Computed values

| compound | space group | case | experiment | functional | remark | result |
|---|---|---|---|---|---|---|
| CuInGeS4 | I-4, no. 82 | - | - | GGA-PBEsol | doubtful | elastic constant C44 33.20 GPa |
| SnSbAs2 | R3m, no. 160 | - | - | r2SCAN+rVV10 | - | elastic constant C44 -10.07 GPa |
| BiAgSe2 | P-421m, no. 113 | - | BiAgSe2 (alloy, Fm-3m): longitudinal speed of sound = 2.889 km/s (ultrasonic measurement), transverse speed of sound = 1.459 km/s (ultrasonic measurement) | PET-OMat-S+D3(BJ) (machine-learned potential) | - | elastic constant C44 17.34 GPa; Poisson's ratio (Hill average) 0.312; longitudinal speed of sound in a polycrystal 2.970 km/s; transverse speed of sound in a polycrystal 1.552 km/s; elastic Debye temperature 175.0 K |
| NbRu2Zn | Fm-3m, no. 225 | keeping the WRu2Zn lattice | - | r²SCAN | - | elastic constant C44 126.9 GPa; Poisson's ratio (Hill average) 0.335; longitudinal speed of sound in a polycrystal 6.184 km/s; transverse speed of sound in a polycrystal 3.078 km/s; elastic Debye temperature 426.3 K |
| PbHgS2 | P4/mmm, no. 123 | - | - | PET-MAD-S 1.6 (machine-learned potential) | - | elastic constant C44 18.79 GPa; Poisson's ratio (Hill average) 0.324; longitudinal speed of sound in a polycrystal 3.405 km/s; transverse speed of sound in a polycrystal 1.739 km/s; elastic Debye temperature 200.9 K |
| LiOsBi2O6 | R3, no. 146 | - | - | SevenNet-0 (machine-learned potential) | - | elastic constant C44 23.44 GPa; Poisson's ratio (Hill average) 0.301; longitudinal speed of sound in a polycrystal 3.079 km/s; transverse speed of sound in a polycrystal 1.643 km/s; elastic Debye temperature 231.1 K |
| Rb5RhTeO2 | P4/mmm, no. 123 | keeping the Rb5RhSeO2 lattice | - | r²SCAN | - | elastic constant C44 8.43 GPa; largest spin moment on one atom 1.379 μB; Poisson's ratio (Hill average) 0.316; longitudinal speed of sound in a polycrystal 3.277 km/s; transverse speed of sound in a polycrystal 1.701 km/s; elastic Debye temperature 177.8 K |
| In4Al3Sb7 | R3m, no. 160 | R3m-ordered, unlike-pair fraction 29% | - | PET-OMat-S (machine-learned potential) | - | elastic constant C44 18.08 GPa; Poisson's ratio (Hill average) 0.286; Vickers hardness (empirical estimate) 3.110 GPa; longitudinal speed of sound in a polycrystal 3.746 km/s; transverse speed of sound in a polycrystal 2.050 km/s; elastic Debye temperature 210.7 K |
| Hf5SnN8 | F-43m, no. 216 | - | - | GGA-PBEsol | - | elastic constant C44 120.1 GPa; Poisson's ratio (Hill average) 0.300; longitudinal speed of sound in a polycrystal 5.873 km/s; transverse speed of sound in a polycrystal 3.139 km/s; elastic Debye temperature 443.1 K |
| Rb2SeCl4Br2 | I4/mmm, no. 139 | - | - | PET-OMat-S+D3(BJ) (machine-learned potential) | - | elastic constant C44 10.33 GPa; Poisson's ratio (Hill average) 0.261; longitudinal speed of sound in a polycrystal 2.694 km/s; transverse speed of sound in a polycrystal 1.533 km/s; elastic Debye temperature 163.7 K |
| VCrPt6 | P4/mmm, no. 123 | - | - | MACE-MPA-0 (machine-learned potential) | - | elastic constant C44 131.8 GPa; Poisson's ratio (Hill average) 0.311; longitudinal speed of sound in a polycrystal 4.781 km/s; transverse speed of sound in a polycrystal 2.504 km/s; elastic Debye temperature 337.3 K |
| Ti6Al2O | P-3m1 | - | - | MACE-MPA-0 (machine-learned potential) | doubtful: the cell is unstable against strain in DFT | elastic constant C44 81.48 GPa; Poisson's ratio (Hill average) 0.298; longitudinal speed of sound in a polycrystal 7.589 km/s; transverse speed of sound in a polycrystal 4.069 km/s; elastic Debye temperature 547.6 K |
| CsRbCa2Bi2 | P4mm | - | - | PET-MAD-S 1.6 (machine-learned potential) | - | elastic constant C44 7.03 GPa; Poisson's ratio (Hill average) 0.225; longitudinal speed of sound in a polycrystal 2.564 km/s; transverse speed of sound in a polycrystal 1.527 km/s; elastic Debye temperature 142.3 K |
| Fe8Co | I4/mmm | - | - | EAM (force field) | - | elastic constant C44 119.9 GPa; Poisson's ratio (Hill average) 0.305; longitudinal speed of sound in a polycrystal 5.883 km/s; transverse speed of sound in a polycrystal 3.118 km/s; elastic Debye temperature 457.6 K |
| BaSrCa2As2O | I4mm, no. 107 | - | - | MACE-MPA-0+D3(BJ) (machine-learned potential) | - | elastic constant C44 26.16 GPa; Poisson's ratio (Hill average) 0.232; longitudinal speed of sound in a polycrystal 4.647 km/s; transverse speed of sound in a polycrystal 2.746 km/s; elastic Debye temperature 308.8 K |
| UPdAs2 | P4/nmm, no. 129 | - | - | r²SCAN | doubtful | elastic constant C44 56.41 GPa; Poisson's ratio (Hill average) 0.320; longitudinal speed of sound in a polycrystal 3.958 km/s; transverse speed of sound in a polycrystal 2.035 km/s; elastic Debye temperature 252.8 K |
| Cd3Zn2Se4Te | R3m, no. 160 | - | - | Stillinger-Weber (force field) | - | elastic constant C44 24.52 GPa; Poisson's ratio (Hill average) 0.293; longitudinal speed of sound in a polycrystal 4.099 km/s; transverse speed of sound in a polycrystal 2.220 km/s; elastic Debye temperature 246.9 K |
| CeNF | R-3m, no. 166 | - | - | SevenNet-0 (machine-learned potential) | - | elastic constant C44 50.30 GPa; Poisson's ratio (Hill average) 0.315; longitudinal speed of sound in a polycrystal 5.388 km/s; transverse speed of sound in a polycrystal 2.801 km/s; elastic Debye temperature 381.1 K |
| infinite-layer SrCuO2 | P4/mmm, no. 123 | - | - | SevenNet-l3i5 (machine-learned potential) | - | elastic constant C44 45.01 GPa; Poisson's ratio (Hill average) 0.267; longitudinal speed of sound in a polycrystal 5.841 km/s; transverse speed of sound in a polycrystal 3.295 km/s; elastic Debye temperature 457.7 K |
| EuLi4P3 | P4/mmm, no. 123 | - | - | SevenNet-0 (machine-learned potential) | - | elastic constant C44 31.41 GPa; Poisson's ratio (Hill average) 0.227; longitudinal speed of sound in a polycrystal 5.088 km/s; transverse speed of sound in a polycrystal 3.025 km/s; elastic Debye temperature 384.9 K |
| delafossite ScCuO2 | R-3m, no. 166 | - | - | SevenNet-0 (machine-learned potential) | - | elastic constant C44 22.75 GPa; Poisson's ratio (Hill average) 0.352; longitudinal speed of sound in a polycrystal 6.479 km/s; transverse speed of sound in a polycrystal 3.096 km/s; elastic Debye temperature 440.3 K |
| Rh2CuGe | Fm-3m, no. 225 | - | - | vdW-DF3-opt2 | - | elastic constant C44 86.66 GPa; Poisson's ratio (Hill average) 0.351; longitudinal speed of sound in a polycrystal 5.386 km/s; transverse speed of sound in a polycrystal 2.578 km/s; elastic Debye temperature 365.7 K |
| W6PtCu | P4/mmm, no. 123 | - | - | MACE-MPA-0 (machine-learned potential) | - | elastic constant C44 91.24 GPa; Poisson's ratio (Hill average) 0.391; longitudinal speed of sound in a polycrystal 4.429 km/s; transverse speed of sound in a polycrystal 1.878 km/s; elastic Debye temperature 254.7 K |
| FeAl2B2 | P4/mbm, no. 127 | - | - | SevenNet-0 (machine-learned potential) | - | elastic constant C44 61.84 GPa; Poisson's ratio (Hill average) 0.297; longitudinal speed of sound in a polycrystal 7.681 km/s; transverse speed of sound in a polycrystal 4.129 km/s; elastic Debye temperature 647.6 K |